Calculated properties

Calculations on B2 VRu in Pm-3m (+4.5% uniaxial strain along [111], other dimensions held) with r2SCAN yield a mean nearest-neighbour distance of 2.599 Å, a d_min(Ru–first shell) of 2.599 Å and a d_max from Ru to its first coordination shell of 2.703 Å.
With r2SCAN, we obtain for GaIrTiSr in No. 216 a formation energy of -0.18 eV atom⁻¹.
With HSE06, we obtain for Pb3Ge2Si in No. 156 (on the lattice of Sn3Ge2Si) a calculated energy gap of 0.00 eV.
With SevenNet-l3i5 (machine-learned potential), we obtain for L12 Pd3Ti (+2% biaxial strain in the (001) plane, other dimensions held) an energy relative to the unstrained structure of 13.12 meV atom⁻¹ and an average of the two in-plane principal stresses (tension taken as positive) of 6.594 GPa.
Calculations on Si4C3Ge in No. 25 (+2% biaxial strain in the (001) plane, other dimensions held) with r2SCAN yield a lowest zone-center optical phonon frequency (negative if imaginary) of 152.2 cm⁻¹.
Calculations on AlGaTeS2 in No. 36 with r²SCAN+D3(BJ) (remark: doubtful) yield an average electron effective mass of 0.33 mₑ.
Calculations on Co6VTa in No. 65 with PBEsol yield a polycrystalline longitudinal elastic wave velocity vl of 6.010 km s⁻¹, a polycrystalline transverse sound velocity of 3.260 km s⁻¹ and a Debye temperature derived from elastic moduli of 483.7 K.
With HSE06, we obtain for AgF in No. 194 (-2.4% biaxial strain in the (0001) plane) (remark: doubtful: it relaxed to a cell whose proportions differ from the given one's by over 8%; without LO-TO splitting) a highest optical phonon frequency at Γ of 332 cm⁻¹.
With PBEsol, we obtain for Ga5In2N4As3 in No. 8 an electronic DOS in a window of about ±0.4 eV centered on the Fermi energy of 0.087 states/eV per atom.
Calculations on ordered GaP0.2As0.2Sb0.6 in No. 160 with r²SCAN+D4 yield an average volume per atom of 25.5 Å3/atom.
Calculations on Sn4Ge7Pb in No. 156 with r2SCAN yield a calculated energy gap of 0.00 eV.
With PBEsol, we obtain for ordered In0.8Ga0.2Sb in No. 160 a second-order elastic constant C33 of 83.38 GPa, a second-order elastic constant C44 of 19.46 GPa, a Poisson's ratio (Voigt–Reuss–Hill average) of 0.289, a hardness (Vickers, empirical estimate) of 3.267 GPa, a polycrystalline longitudinal elastic wave velocity vl of 3.592 km s⁻¹ and a polycrystalline transverse sound velocity of 1.956 km s⁻¹.
With rVV10, we obtain for ordered ZrS0.5Se0.5Te in No. 156 (at 1.5 GPa) a lowest zone-center optical phonon frequency (negative if imaginary) of 29.50 cm⁻¹.
Calculations on Cd2MgS3 in No. 156 with PBEsol yield an average volume per atom of 24.0 Å3/atom.
With HSE06, we obtain for ordered CdSiP0.5Sb0.5As in No. 5 (+1% uniaxial strain along [010]) a calculated Eg^dir of 1.244 eV, an energy relative to the unstrained structure of 0.522 meV atom⁻¹ and a uniaxial stress (tension positive) of 0.683 GPa.
With HSE06, we obtain for WTa2N3 in No. 8 a formation energy of -0.87 eV atom⁻¹.
Calculations on YCoSi2 in Cmcm (on the lattice of LaCoSi2) with r2SCAN yield an electronic DOS in a window of about ±0.2 eV centered on the Fermi energy of 0.430 states/eV per atom, a spin polarization ratio near the Fermi energy of 10.45 % and a maximum local spin moment of 0.824 μB.
Calculations on ZrWC2 in No. 174 (on the lattice of WTiC2) with HSE06 yield an electronic DOS in a window of about ±0.4 eV centered on the Fermi energy of 0.351 states/eV per atom.
In experiments on unstrained MgGeO3 (Pbca), the optical gap is 5.68 eV (polycrystal, 295 K, diffuse reflectance). Calculations on CaIrO3-type MgGeO3 (+2% biaxial strain in the (010) plane) with r2SCAN yield a calculated Eg^dir of 3.310 eV.
With r2SCAN, we obtain for PtV3Hf2 in No. 166 (+1.5% uniaxial strain along [0001]) a lowest zone-center optical phonon frequency (negative if imaginary) of 108.2 cm⁻¹.
Experiment gives MnSi (P213) a highest zone-centre phonon of 452 cm⁻¹ (single crystal, 17 K, Raman scattering). With PET-OMat-S (machine-learned potential), we obtain for B20 MnSi in P213 (remark: without LO-TO splitting) a highest optical phonon frequency at Γ of 460 cm⁻¹.
Calculations on Cd2BeS3 in No. 119 with LDA yield an average volume per atom of 20.1 Å3/atom.
With r²SCAN+rVV10, we obtain for AlCoIrTa in No. 160 (-3% biaxial strain in the (110) plane) an average volume per atom of 13.7 Å3/atom.
With PBEsol, we obtain for MnPdLaGe2 in No. 119 (+1% biaxial strain in the (110) plane) (remark: without LO-TO splitting) a highest optical phonon frequency at Γ of 230 cm⁻¹.
With EAM (force field), we obtain for Ni5Zr in No. 65 (+1.6% uniaxial strain along [010]) an average volume per atom of 12.1 Å3/atom.
Calculations on MoZrSi2 in No. 26 with r²SCAN+rVV10 yield an electronic DOS in a window of about ±0.4 eV centered on the Fermi energy of 0.605 states/eV per atom.
With r2SCAN, we obtain for Ni7Co in No. 65 an average volume per atom of 10.6 Å3/atom.
Calculations on ordered Mg0.75Hg0.25Se in No. 215 (+1.6% biaxial strain in the (111) plane) with PBEsol yield an energy relative to the unstrained structure of 3.376 meV atom⁻¹ and an average of the two in-plane principal stresses (tension taken as positive) of 1.268 GPa.
With LDA, we obtain for SnCu3 in No. 194 (-1% biaxial strain in the (0001) plane) (remark: doubtful) an electronic DOS in a window of about ±0.2 eV centered on the Fermi energy of 0.280 states/eV per atom and an energy relative to the unstrained structure of 1.800 meV atom⁻¹.
With PBEsol, we obtain for AlGaScN3 in No. 107 (+3% biaxial strain in the (110) plane) a calculated Eg^dir of 0.733 eV.
With PBEsol, we obtain for CsRbI2 in P-6m2 an ω_max(Γ) of the simulation cell of 78.32 cm⁻¹.
Calculations on InGaY2N4 in R3m (+1.2% uniaxial strain along [11-20]) with HSE06 yield a calculated energy gap of 1.67 eV.